DFT results

- Al2Ge4O11 [P-1]: SevenNet-l3i5+D3(BJ) (machine-learned potential) ΔEf -2.0 eV per atom
- La2SbTe [R-3m]: r2SCAN+SOC ΔEf -1.7 eV per atom
- Sr2PtH4 [I4/mmm]: PET-OMat-S (machine-learned potential) ΔEf -0.6 eV per atom
- Cd5S2Te3 [Imm2]: DFT-r2SCAN ΔEf -0.6 eV per atom
- AlZn2 [I4/mmm]: RPA@r2SCAN ΔEf 0.1 eV per atom
- Al6MoNb [P4/mmm]: MACE-MPA-0 (machine-learned potential) ΔEf -0.4 eV per atom
- BaCsCO3F [P-6m2]: DFT-r2SCAN ΔEf -2.6 eV per atom
- CuAgYMg [F-43m]: DFT (LDA) ΔEf -0.2 eV per atom
- Rb2KBP2 [I4/mmm]: DFT-r2SCAN ΔEf -0.4 eV per atom
- RhAuMg2 [P4/mmm]: DFT-r2SCAN ΔEf -0.6 eV per atom
- Ga2In2STeSe2 [Pm]: r2SCAN+rVV10 (remark: doubtful: it includes the strain energy of another functional's geometry) ΔEf -0.6 eV per atom
- PtSi [P4/nmm]: RPA@r2SCAN ΔEf -0.6 eV per atom; vs experiment: PtSi (Pnma): formation enthalpy -0.62 eV/atom (298.15 K)